Simulation summary

Crystal, Symmetry, System, Method, Remark, Theoretical minimum vertical gap between the valence and conduction bands [eV], experimental value
orthorhombic alpha-cuprous thiocyanate, -, -, HSE06+D3, -, 3.79, "CuSCN (rhombohedral beta-CuSCN, R3m): smallest direct gap 3.84 eV (film, UV-vis absorption)"
orthorhombic strontium gallium sulfide, "Fddd, No. 70", -, HSE, -, 4.02, -
chalcopyrite cadmium tin diphosphide, -, geometry optimized at the r²SCAN+rVV10 level, QSGW, -, 1.32, "band gap 1.16 eV (chalcopyrite, 300 K, direct, undoped)"
beta-NaFeO2-type lithium indium disulfide, -, r²SCAN-relaxed geometry, G0W0 from r2SCAN, -, 3.90, band gap 3.57 eV (orthorhombic)
alpha-manganese(II) molybdate, -, -, r2SCAN0, -, 4.89, -
cubic caesium calcium chloride, -, -, revPBE, -, 5.63, -
Ba2V4Te3O18, C2/c, -, r2SCANh, -, 4.07, -
tetragonal bismuth(III) oxychloride, "P4/nmm, No. 129", geometry optimized at the r²SCAN+rVV10 level, G0W0 from r2SCAN, -, 4.36, "smallest direct gap 3.5 eV (298 K, optical absorption)"
orthorhombic CsTmCdTe₃, "Cmcm, No. 63", -, r2SCAN0, 4f levels left out, 3.21, band gap 2.01 eV (orthorhombic)
rhombohedral potassium metaborate, "R3̄c, No. 167", -, MS2, -, 4.54, -
chalcopyrite silver aluminium diselenide, "I4̄2d, No. 122", -, GGA-PBEsol, -, 1.07, band gap 2.55 eV
orthorhombic Cs₂MgSn₃Se₈, "P2₁2₁2₁, No. 19", -, HSE, it relaxed far from the starting structure, 2.49, band gap 1.92 eV (orthorhombic)
Ag2GeS3, Cmc21, -, LAK, -, 1.45, "smallest direct gap 2.13 eV (powder, UV-vis diffuse reflectance)"
half-Heusler titanium nickel stannide, -, -, r2SCANh, -, 1.80, -
La4FeSb2Se10, Pbcm, -, HSEsol, -, 1.66, -
orthorhombic perrhenic anhydride, "P2₁2₁2₁, No. 19", -, r2SCAN0, -, 5.41, -
antifluorite dipotassium monosulfide, -, -, MS2, -, 2.95, -
Cu2CdSiS4, Pmn21, -, r2SCAN+rVV10, -, 1.45, band gap 2.45 eV (orthorhombic)
perovskite potassium trifluorocuprate(II), "I4/mcm, No. 140", -, GGA-PBE, -, 0.50, -
bixbyite-type dithulium trisulfide, -, -, revPBE, 4f levels left out, 2.41, -
Be3Al2Si6O18, P6/mcc, -, rVV10, -, 5.03, "band gap 8.9 eV (single crystal, 300 K, estimate from VUV reflection and luminescence excitation spectra)"
cubic neodymium(III) nitride, "Fm3̄m, No. 225", r²SCAN-relaxed geometry, LC-ωPBE, 4f levels left out, 5.26, -
trigonal Bi₄GeTe₇, "P3̄m1, No. 164", geometry optimized at the r²SCAN+rVV10 level, G0W0 from r2SCAN, -, 0.99, "band gap 0.21 eV (powder, temperature dependence of resistivity in the intrinsic region)"
Ba2InSbSe5, Cmc21, on the r2SCAN+rVV10 structure, HSE, -, 2.03, -